Simulation summary

PBEsol gives KTe3 [C2/m] a calculated band gap of 0.00 eV.
r²SCAN+D3(BJ) predicts that CH7N7O4 [Pc] (-2% biaxial strain in the (001) plane) has a unit-cell parameter a of 3.320 Å, a b lattice parameter of 7.135 Å, a lattice parameter c of 14.13 Å, a ρ of 1.803 g cm⁻³, a mean nearest-neighbour distance of 1.116 Å and a minimum first-shell distance around O of 1.223 Å. As measured, CH7N7O4 (Pc) has a = 3.599 Å (single crystal, 293 K, single-crystal X-ray diffraction, on the paper's own axes).
LDA gives AgBaSi6 [P4/mmm] (remark: doubtful: it includes the strain energy of another functional's geometry) a ΔE_f of 0.01 eV per atom.
PBEsol gives Sn7Au2Ca [I4/mmm] a bulk elastic modulus of 62 GPa.
r²SCAN+rVV10 gives Ga4BN4As [R3m] (on the lattice of Al4BN4As) a DOS within ~0.2 eV of E_F of 0.104 states/eV per atom.
PBEsol gives a sheet of HfTaS2Se2 (+2.4% biaxial strain in its plane) a DOS within ~0.2 eV of E_F of 0.366 states/eV per atom, an E(ε) − E(0) of 12.19 meV/atom and an average in-plane stress (tensile positive) of 2.248 N/m.
r²SCAN predicts that BeHg2ZnTe4 [P-4m2] has a volume per atom of 30.2 Å³ per atom.
SCAN+rVV10 predicts that Au5Co4 [I4/mmm] (no spin) has a DOS within ~0.4 eV of E_F of 1.826 states/eV per atom.